DFT results

* TaRu5Si4 (P4/mmm, #123): r²SCAN volume per atom 13.0 Å³/atom
* MoSeTe (P1, #1): TM DOS within ~0.4 eV of EF 0.306 states/eV per atom
* Li2Ge2Se3 (C2/m, #12): PET-MAD-S 1.6 (machine-learned potential) bulk elastic modulus 25 GPa
* Hf2TiW3C2 (P3m1, #156), +2.25% biaxial strain in the (0001) plane: PET-OMat-S (machine-learned potential) volume per atom 15.5 Å³/atom
* Ir2RhSe8 (P-1, #2): r²SCAN formation enthalpy -0.39 eV per atom
* Ag2MgZrSeS3 (Pm, #6): HSEsol (remark: doubtful) hole effective mass (harmonic mean over directions) 0.508 m_0
* PbVO3 (P2_1/m, #11), no spin: WC theoretical bandgap 0.00 eV
* CoPtPdSi3 (P4mm, #99), at 5 GPa: PBEsol volume per atom 12.5 Å³/atom
* inverse spinel MgFe2O4 (Imma, #74): PBEsol volume per atom 10.1 Å³/atom [expt.: MgFe2O4 (P4122): volume = 9.98 Å³/atom (diffraction)]
* Sr2ZrHfO6 (C2/m, #12): DSH theoretical bandgap 6.68 eV
* B2 PbTe: PBEsol volume per atom 29.6 Å³/atom [expt.: PbTe (Fm-3m): volume = 33.61 Å³/atom (298 K, diffraction)]
* La7YO12 (Pm, #6), -0.8% biaxial strain in the (001) plane: PET-OMat-S (machine-learned potential) energy difference ΔE with respect to the unstrained lattice 1.206 meV/atom, mean in-plane stress σ∥ (positive = tensile) -1.545 GPa
* BaYCu2Pb2 (P-3m1, #164): r²SCAN formation enthalpy -0.48 eV per atom
* KNp2Te6 (Immm), +3% biaxial strain in the (001) plane, other dimensions held: HSE06 DOS within ~0.2 eV of EF 0.310 states/eV per atom
* ScSb (P213): PBEsol (remark: doubtful: the gap is so narrow that the bands may be crossed or inverted) theoretical Eg (direct) 0.310 eV
* CdSnZn2O4 (Imm2, #44): SevenNet-0+D3(BJ) (machine-learned potential) formation enthalpy -1.09 eV per atom
* MnRh2Ga (Fm-3m, #225), spins parallel: LDA theoretical bandgap 0.00 eV
* K2CaCd2Te4 (C2/m, #12): MACE-MPA-0+D3(BJ) (machine-learned potential) formation enthalpy -0.94 eV per atom
* Au3BrI2 (Imm2, #44): PBEsol volume per atom 31.4 Å³/atom
* Ru2CuAl6 (Immm, #71): PBEsol volume per atom 16.3 Å³/atom
* TiGeO4 (I-4, #82), +0.75% biaxial strain in the (001) plane: HSE06 volume per atom 21.6 Å³/atom
* C6H12N2PdS4 (P-1), at 6 GPa: HSE06+D3 theoretical Eg (direct) 3.400 eV
* NiAgCu12Ge2 (Imm2, #44), -3.6% biaxial strain in the (001) plane: N12 DOS within ~0.4 eV of EF 0.319 states/eV per atom
* Sc4PtAg2Ga (R-3m): TM DOS within ~0.2 eV of EF 0.769 states/eV per atom
* Mg4Zn4Se7Te (P3m1): AM05 theoretical Eg (direct) 0.655 eV
* BBr3 (P63/m), at 8 GPa: HSE06+D3 theoretical bandgap 4.11 eV
* V2RhNi (P4/mmm, #123): AM05 (remark: doubtful: it includes the strain energy of another functional's geometry) formation enthalpy -0.24 eV per atom
* NbPt3S3Se5 (P3m1, #156): HSE06+D3(BJ) formation enthalpy -0.58 eV per atom
* AlGaNAs (Pmm2, #25), Pmm2 order with 22% unlike pairs: SCAN DOS within ~0.4 eV of EF 0.129 states/eV per atom
* Ti4W5 (P-3m1, #164), +2% biaxial strain in the (10-10) plane: PBEsol DOS within ~0.2 eV of EF 1.382 states/eV per atom, energy difference ΔE with respect to the unstrained lattice 9.346 meV/atom, mean in-plane stress σ∥ (positive = tensile) 4.833 GPa
* NiPtCu3 (Imm2, #44): rMS-RPBEl (remark: doubtful: it includes the strain energy of another functional's geometry) formation enthalpy -0.05 eV per atom
* Cs2MgSnS4 (I-42m, #121): PET-MAD-S 1.6 (machine-learned potential) bulk elastic modulus 25 GPa